Computed values

| Compound | Symmetry | Case | Functional | Remark | Result | expt. |
|---|---|---|---|---|---|---|
| corundum-type indium oxide | - | - | N12 | - | calculated widest gap near the Fermi level 1.424 eV; calculated gap between filled and empty levels 1.424 eV | optical gap = 3.08 eV (rhombohedral (corundum-type), from the matched diffraction card and hexagonal indexing, powder, UV-visible absorption) |
| ScInS3 | - | sheet | DFT-HSE06 | - | calculated widest gap near the Fermi level 3.017 eV; calculated gap between filled and empty levels 3.017 eV | - |
| F₃O₃Rb₃W | R3 | O-site S, 1/9 substitution | DFT-r2SCAN | - | calculated widest gap near the Fermi level 3.366 eV; calculated gap between filled and empty levels 3.366 eV | - |
| LiYS2 | I41/amd | - | HISS | - | calculated widest gap near the Fermi level 3.427 eV; calculated gap between filled and empty levels 3.427 eV | - |
| Cu₂S₄Tl₂Zr | P1̄ | S-site Se (3-fold site), 1/12 substitution | DFT-HSE06 | - | calculated widest gap near the Fermi level 1.188 eV; calculated gap between filled and empty levels 1.188 eV | - |
| Cd₃O₄Zn | Cmmm | neutral O monovacancy (next to 5 Cd and 1 Zn), 32-atom supercell | r2SCAN0 | - | calculated widest gap near the Fermi level 1.435 eV; calculated gap between filled and empty levels 1.435 eV | undoped Cd3O4Zn (alloy, Fm-3m): optical gap = 2.8 eV |
| Cd₄S₅Zn | I4̄ | - | DFT-r2SCAN | - | calculated widest gap near the Fermi level 1.684 eV; calculated gap between filled and empty levels 1.684 eV | - |
| CaPbSe₄Sr₂ | P2/m | - | DFT-r2SCAN | - | calculated widest gap near the Fermi level 2.632 eV; calculated gap between filled and empty levels 2.632 eV | - |
| BaCaRu2O8 | R-3 | neutral O vacancy (3-fold site), 36-atom cell | DD-r2SCANH | - | calculated widest gap near the Fermi level 3.427 eV; calculated gap between filled and empty levels 3.427 eV; net spin moment of the cell 12 μB; largest spin moment on one atom 1.062 μB | - |
| CdSe | Fm-3m | Li substituting for Cd, 6.25% Li | DFT-HSE06 | - | calculated widest gap near the Fermi level 0.338 eV; calculated gap between filled and empty levels 0.000 eV | undoped CdSe (wurtzite, P63mc): band gap = 1.73 eV |
| H₂S₂SeTh₂ | - | ultrathin sheet | DFT-PBEsol | - | calculated widest gap near the Fermi level 2.565 eV; calculated gap between filled and empty levels 2.565 eV | - |
| zirconium diselenide | P6₃mc | Se-site S (site 2 of 2), 1/16 substitution | HSE06+D3(BJ) | - | calculated widest gap near the Fermi level 0.789 eV; calculated gap between filled and empty levels 0.789 eV | undoped ZrSe2 (phase not stated): band gap = 1.2 eV (single crystal, 298 K, indirect, E perpendicular to c, optical transmission) |
| strontium dialuminate | C2/c | Al-site Ni (site 1 of 2), 1/8 substitution | r2SCAN+rVV10 | doubtful | calculated widest gap near the Fermi level 1.585 eV | SrAl4O7 (C2/c): optical gap = 5.11 eV (powder, doped with 15% Dy3+, combustion synthesis, UV absorption) |
| F₆Hg₂OZn₂ | Fd3̄m | - | DD-r2SCANH | - | calculated widest gap near the Fermi level 3.925 eV; calculated gap between filled and empty levels 3.925 eV | - |
| Lu3AlO6 | R-3 | neutral Lu interstitial, 40-atom cell | DFT-HSE06 | - | calculated widest gap near the Fermi level 3.617 eV; calculated gap between filled and empty levels 1.825 eV; net spin moment of the cell 1 μB; largest spin moment on one atom 0.119 μB | - |
| monoclinic InVO4 | C2/m | Hg substituting for In (site 1 of 2), 1 in 4 | DFT-r2SCAN | - | calculated widest gap near the Fermi level 3.027 eV; calculated gap between filled and empty levels 0.000 eV | - |
| C₅Si₄Sn | Cm | Si-site Al (site 1 of 4), 1/12 substitution | DFT-PBEsol | - | calculated widest gap near the Fermi level 1.019 eV; calculated gap between filled and empty levels 0.000 eV | - |
| GeSe | Cm | neutral Ge vacancy (3-fold site), 30-atom cell | DFT-HSE06 | - | calculated widest gap near the Fermi level 0.628 eV; calculated gap between filled and empty levels 0.504 eV | undoped GeSe (Pnma): band gap = 1.08 eV (powder, optical reflectance) |
| thortveitite-type yttrium disilicate | - | - | B1WC | - | calculated widest gap near the Fermi level 6.376 eV; calculated gap between filled and empty levels 6.376 eV | - |
| S₆SnZr₂ | P3̄m1 | - | mTASK | - | calculated widest gap near the Fermi level 1.877 eV; calculated gap between filled and empty levels 1.877 eV | - |
| alumina | Pm | O-site F (site 8 of 9), 1/18 substitution | DFT-HSE06 | - | calculated widest gap near the Fermi level 4.763 eV; calculated gap between filled and empty levels 0.000 eV | undoped Al2O3 (alpha (corundum), R-3c): optical gap = 8.7 eV (optical absorption) |
| AlO₆RuSr₂ | Fm3̄m | Sr-site Na, 1/8 substitution | SCAN+rVV10 | not the ground state | calculated widest gap near the Fermi level 0.361 eV; calculated gap between filled and empty levels 0.000 eV | - |
| WSTe | P-6m2 | neutral H interstitial, 24-atom cell | r2SCANh | doubtful | calculated widest gap near the Fermi level 0.685 eV; net spin moment of the cell 0.500 μB; largest spin moment on one atom 0.102 μB | - |
| ClHgTe | - | ultrathin sheet | DFT-HSE06 | - | calculated widest gap near the Fermi level 2.114 eV; calculated gap between filled and empty levels 2.114 eV | - |